Crystal	Symmetry	Case	experiment	Theory	Remark	Result
B2 ScRu	-	-	Young's modulus = 155 GPa (B2)	r2SCAN meta-GGA	-	rigidity modulus 59 GPa; Young's modulus E 156 GPa
Hf1 N4 Sc3	Cmmm	-	-	the Boltzmann equation for a metal (r2SCAN, scaled by Ziman's formula, with PBEsol's spin-orbit correction)	-	electron-phonon resistivity at 77 K in the Ziman approximation 0.43 μΩ·cm
silicon monoselenide (SiSe)	Cmc21	(010) slab	-	r2SCAN meta-GGA	-	E_surf 0.04 J/m2
F6 In1 Sc1	R-3	-	-	r2SCAN meta-GGA	-	net magnetic moment μ 0.00 μB/atom
Al1 O9 Ta3	Pmc21	(001) slab	-	r2SCAN meta-GGA	-	E_surf 0.82 J/m2
Mg1 Se8 Zn7	F-43m	-	-	r2SCAN meta-GGA	-	density ρ 4.99 g/cm^3; energy relative to the most stable decomposition products 9 meV/atom; cohesive energy per atom 2.93 eV atom⁻¹
Co3 Li2 O6	Cc	-	-	r2SCAN+U+rVV10	-	density ρ 4.95 g/cm^3; energy relative to the most stable decomposition products 52 meV/atom
Ag2MgGeSe4	I-4	-	-	r2SCAN meta-GGA	-	E_f -0.55 eV atom⁻¹
Mo4 O24 P5	Cc	-	-	r2SCAN+rVV10	the magnetic order is undecided	net magnetic moment μ 0.03 μB/atom
Er2Si4CN6	P21/c	-	-	r2SCAN meta-GGA	-	density ρ 6.03 g/cm^3; energy relative to the most stable decomposition products -38 meV/atom
germanium diselenide (GeSe2)	Fdd2	-	-	strained cells' levels (r2SCAN, without spin-orbit coupling)	-	deformation potential E_def of the valence band 0.7 eV
Mg2 Sc1 Zn1	I4/mmm	-	-	DFT (PBEsol)	-	intrinsic resistivity at 300 K 16.7 μΩ·cm
Hf2 Pd1	I4/mmm	-	-	the Boltzmann equation for a metal (on r2SCAN's electron-phonon coupling, with PBEsol's spin-orbit correction)	-	electron mean free path λ at room temperature (r2SCAN, with any SOC correction) 7.7 nm; phonon-limited electrical resistivity at room temperature (r2SCAN, including any spin-orbit correction) 18.15 μΩ·cm; ρ(300 K) for 8 nm × 8 nm wire (r2SCAN, SOC-corrected where applicable) 31.4 μΩ·cm; τ_Drude (300 K, r2SCAN, SOC-corrected where applicable) 12.4 fs; maximum-to-minimum directional resistivity ratio 1.23; minimum eigenvalue of the electron-phonon resistivity tensor ρe-ph at room temperature 17.03 μΩ·cm
C1 N3 Zr6	R3	-	-	vdW-DF-cx	-	density ρ 6.92 g/cm^3; energy relative to the most stable decomposition products 77 meV/atom; DOS at EF 0.64 per eV per atom
Al3 As2 Cu1 Se2	P-4m2	-	-	HSE06 hybrid DFT	-	valence band complexity factor Nv*K* from HSE06 1.0; minimum effective mass of holes over all directions at the HSE06 level 0.70 m0; HSE06 hole effective mass along the heaviest direction 1.12 m0; min[E_VB1(k) − E_VB2(k)] for the top two valence bands near the VBM (HSE06) 0.06 eV; assured hole Fermi surface complexity factor (HSE06) 1.0; assured valence-band density of states effective mass at the HSE06 level 0.79 m0
Be2 P1 Sb3 Si2	C2	-	-	an optimally tuned hybrid with spin-orbit coupling	-	calculated VBM–CBM gap 0.98 eV
BaPt5Ge2	Immm	-	-	r2SCAN meta-GGA	-	blueshift of the highest-frequency Raman-active mode under 1% linear compression 13.7 1/cm
Cd2 S1 Se1	Pna21	-	-	HSE06 hybrid DFT	-	E_f -0.77 eV atom⁻¹
beta-tantalum oxynitride	P21/c	-	smallest direct gap = 2.67 eV (powder, optical)	HSE06 hybrid DFT	-	calculated minimum direct band gap 3.35 eV
sodium phosphide (Na3P)	P63/mmc	-	-	strained cells' levels (r2SCAN, without spin-orbit coupling)	-	deformation potential constant E1 for electrons 1.6 eV
Cl6 Cr1 F1 Li4	R3m	-	-	r2SCAN+U	-	bulk modulus B 23 GPa
CdZnS2	P-4m2	-	-	Boltzmann equation in r2SCAN	-	proportion of κL due to wave-like phonon tunnelling at room temperature (Boltzmann equation, r2SCAN) 0.43 %; highest-to-lowest directional ratio of lattice thermal conductivity κl at room temperature obtained by solving the BTE with r2SCAN force constants 1.08; smallest eigenvalue of the κL tensor at room temperature (r2SCAN-BTE) 13.32 W/(m·K); mean relative phonon linewidth at room temperature (r2SCAN) 1.1 %; lattice thermal conductivity (κxx + κyy + κzz)/3 at room temperature (r2SCAN, BTE) 14.03 W/(m·K)
Cd1 Mg3 Rh4	R-3m	-	-	r2SCAN, with independent particles	-	extinction coefficient k of the film at 193 nm 1.31; film refractive index at 193 nm 1.07; film thickness required to reach an optical density of 3 at 193 nm 85 nm
N2 Sr1 Zn2	P-3m1	-	-	HSE06 hybrid DFT	-	net magnetic moment μ 0.00 μB/atom